At the MACE-MPA-0+D3(BJ) (machine-learned potential) level, La$_2$OS$_2$ (P4/nmm) shows a volume per atom of 23.4 Å³ per atom.
According to PBEsol+DMFT, Co$_4$NiTi (F-43m) has a max. long-lived d moment (PM state) of 0.563 μB, a largest instantaneous d-shell magnetic moment of 1.619 μB and a QP mass enhancement of 2.003.
At the HSE06+D3(BJ) level, CaS$_2$ (Pa-3) shows a theoretical minimum direct energy gap of 3.901 eV.
At the rev-vdW-DF2 level, CO$_2$ (P4$_2$/mnm) (pressurized to 2 GPa) shows a median of the optical transition energies of 9.016 eV.
According to hybrid DFT (HSE06), AgCu$_3$Zn$_4$ (P4/mmm) (uniaxially strained by +1.5% along [001]) has a density of states within about 0.2 eV of the Fermi energy of 0.202 states/eV per atom.
At the HSE06+D3(BJ) level, Ce2GeCl2 (P-3m1) (remark: doubtful) shows a theoretical bandgap energy of 0.49 eV.
According to PBEsol+DMFT, CoLa$_2$MgO$_6$ (R-3) (under uniaxial strain of +1.6% in the [0001] direction, other dimensions fixed) has a max. long-lived d moment (PM state) of 0.990 μB and a largest instantaneous d-shell magnetic moment of 1.535 μB.
According to DFT (PBEsol), CuFSeSr (P4/nmm) (biaxially strained by +0.75% in the (001) plane) has a lowest photon energy hν with α ≥ 10 μm⁻¹ of 2.465 eV, a R at 589 nm of 24.87 %, a RI at 589 nm of 2.960, a 589 nm extinction coefficient of 0.282, a RI at 193 nm of 2.240 and a 193 nm extinction coefficient of 2.159.
According to DFT (PBEsol), Ag$_2$CuNiO$_4$ (P2/m) (biaxially strained by -1% in the (001) plane) (remark: doubtful) has a volume per atom of 11.2 Å³ per atom.
At the DFT (PBEsol) level, CaO$_6$Sc$_2$Si (Cc) (using the CaAl$_2$SiO$_6$ cell parameters) (remark: doubtful) shows a directionally averaged hole effective mass (harmonic mean) of 2.332 m_e.
According to DFT (r2SCAN), AgAuInNi$_2$ (R3m) has a density of states within about 0.2 eV of the Fermi energy of 0.853 states/eV per atom.
At the DFT (r2SCAN) level, Cu$_2$Fe$_2$Ni$_2$Pt (C2/m) shows a volume per atom of 12.0 Å³ per atom.
At the PET-OMat-S (machine-learned potential) level, Ni$_5$Ru (Cmmm) shows an E$_f$ of 0.08 eV atom⁻¹.
According to DFT (r2SCAN), B$_2$GaInSb$_4$ (P1) has a volume per atom of 24.6 Å³ per atom.
According to DD-RSH-CAM, C$_{26}$H$_{12}$Se$_8$ (P-1) has a theoretical bandgap energy of 2.77 eV.
At the hybrid DFT (HSE06) level, CaIrPtSn$_4$Sr (Amm2) (biaxially strained by -1% in the (001) plane) shows a volume per atom of 23.1 Å³ per atom.
At the PET-OMat-S (machine-learned potential) level, Sn3GeSi8 (Cm) shows a Voigt–Reuss–Hill shear modulus of 27.92 GPa, a Hill-averaged Young's modulus of 71.51 GPa, a Poisson's ratio (Hill) of 0.281, a Vickers hardness (empirical model) of 4.216 GPa, a speed of sound (longitudinal, polycrystalline) of 5.121 km s⁻¹ and a transverse elastic wave velocity in the polycrystal of 2.828 km s⁻¹.
According to rVV10, CdMnSi (P4/nmm) (remark: not the ground state) has a theoretical bandgap energy of 0.00 eV.
According to PET-OMat-S (machine-learned potential), As$_3$B$_3$Ga$_2$Sb$_2$ (Imm2) has an E$_f$ of 0.19 eV atom⁻¹.
Experimentally, unstrained AuNb3 (Pm-3n) has a volume of 17.66 Å³/atom (diffraction). According to DFT (PBEsol), AuNb$_3$ (Pm-3n) (uniaxially strained by +1.5% along [001]) has a volume per atom of 17.4 Å³ per atom.
At the MACE-MPA-0 (machine-learned potential) level, ordered Sn$_{0.25}$Si$_{0.75}$O$_2$ (Immm) (uniaxially strained by -1.5% along [100]) shows an energy relative to the unstrained structure of 3.117 meV atom⁻¹ and a uniaxial normal stress (compression negative) of -7.284 GPa.
According to hybrid DFT (HSE06), CdMg$_3$Te$_6$Zn$_2$ (Cm) has a volume per atom of 32.3 Å³ per atom.
In the lab, AuNaTe (P63/mmc) shows a volume of 25.54 Å³/atom (diffraction). At the DFT (r2SCAN) level, AuNaTe (P6$_3$/mmc) shows a volume per atom of 26.7 Å³ per atom.
Measurements on Se (hexagonal tellurium structure) find a band gap of 1.8 eV (298 K). At the GW (G0W0@r²SCAN) level, Se (P2$_1$) shows a theoretical bandgap energy of 0.92 eV.
According to DFT (r2SCAN), CdHgSeTe$_4$Zn$_3$ (Pm) has a theoretical minimum direct energy gap of 0.363 eV.
At the r²SCAN+rVV10 level, F$_{12}$FeMn$_3$Sn$_2$ (C2) shows a magnetic moment of 1.06 Bohr magnetons per atom.
At the DFT (r2SCAN) level, Ag$_2$P$_4$Sr$_3$Zn$_2$ (P-3m1) ((10-10) biaxial strain, ε$_∥$ = +2.4%, ε$_⊥$ = 0) shows a density of states within about 0.4 eV of the Fermi energy of 0.058 states/eV per atom, an energy relative to the unstrained structure of 10.88 meV atom⁻¹ and an average of the two in-plane principal stresses (tension taken as positive) of 3.218 GPa.
At the hybrid DFT (HSE06) level, O$_6$Sc$_2$SnZn (R3) (using the ZnIn$_2$SnO$_6$ cell parameters) shows a lowest photon energy hν with α ≥ 10 μm⁻¹ of 5.598 eV, a R at 589 nm of 10.25 %, a RI at 589 nm of 1.942, a 589 nm extinction coefficient of 0.000, a RI at 193 nm of 2.479 and a 193 nm extinction coefficient of 0.389.
According to hybrid DFT (HSE06), GePPd$_2$Sr (I4mm) has a theoretical bandgap energy of 0.00 eV.
At the DFT (PBEsol) level, Rh4Zn3As (I4/mmm) shows a bulk modulus of 205 GPa.
At the N12 level, Mg4SSe2Te (C2) shows a volume per atom of 26.3 Å³ per atom.
According to MS-PBEl, C$_2$SiTi$_4$Zn (P-6m2) has a density of states within about 0.2 eV of the Fermi energy of 0.447 states/eV per atom.